- Sc$_{2}$TeSe$_{2}$ [Fdd2, No. 43]: r2SCAN+rVV10 magnetic moment 0.00 μB per atom
- Cs$_{8}$Pb$_{7}$HgBr$_{24}$ [P$\bar{1}$, No. 2]: r2SCAN+rVV10 bulk modulus K 21 GPa
- Mg$_{9}$Zn$_{2}$As$_{4}$Te$_{5}$ [R$\bar{3}$m, No. 166]: r2SCAN+rVV10, harmonic r2SCAN frequency of the lowest optical mode at Γ (negative values denote imaginary frequencies) 25 1/cm, highest Γ-point phonon frequency without LO-TO splitting (r2SCAN) 312 1/cm, lowest r2SCAN phonon frequency at zone-boundary points q = G/2 (negative if imaginary) 12 1/cm, max. imag. phonon freq. (r2SCAN, listed as negative, 0 if none) 0 1/cm, highest phonon frequency calculated with r2SCAN 324 1/cm, first moment of the normalized r2SCAN phonon density of states 156 1/cm
- Zr6Si2B [P-62m], interstitial O: DFT-r2SCAN interstitial oxygen binding energy 4.40 eV, partial atomic volume of a single added O atom 8.3 Å3, O-induced change in net cell magnetic moment (one atom added) 0.00 Bohr magnetons
- MgTi$_{3}$N$_{4}$ (201) [Cmmm, No. 65]: DFT-r2SCAN (remark: on (201), C next to Ti, H to N) r2SCAN energy of CH$_{4}$ fragments coadsorbed on neighboring sites 0.94 eV
- LiSn$_{4}$S$_{8}$ (110) [F$\bar{4}$3m, No. 216]: DFT-r2SCAN E$_{surf}$ 0.25 J m-2
- MnP-type PtSi: DFT-r2SCAN theoretical density 12.29 g/cc, energy relative to the most stable decomposition products -32 meV per atom, cohesive energy of the solid 5.86 eV per atom, D(E$_{F}$) 0.22 per eV per atom [measured: density = 12.4 g/cm³ (300 K)]
- Nb2TeSe3I4 [P1]: r2SCAN+D4 theoretical density 5.52 g/cc
- Mg$_{3}$(SO$_{4}$)$_{2}$(SeO$_{4}$) [Pnma, No. 62]: a hybrid's calculation of manganese's light (HSE06 ΔSCF on r2SCAN+U's structure, scaled to measurement) E$_{em}$(Mn²⁺) 1.77 eV
- Sr$_{2}$Si$_{3}$O$_{8}$ [P2$_{1}$, No. 4]: DFT-HSE06 magnetic moment 0.00 μB per atom
- Cs$_{3}$LaF$_{6}$ [Ia$\bar{3}$, No. 206], compare: mixture: DFT (LDA) V$_{LDA}$ 25.09 Å³/atom, E$_{form}$ calculated within the LDA -3.436 eV per atom
- tetragonal Zn$_{3}$P$_{2}$ (100): DFT-r2SCAN E$_{surf}$ 0.61 J m-2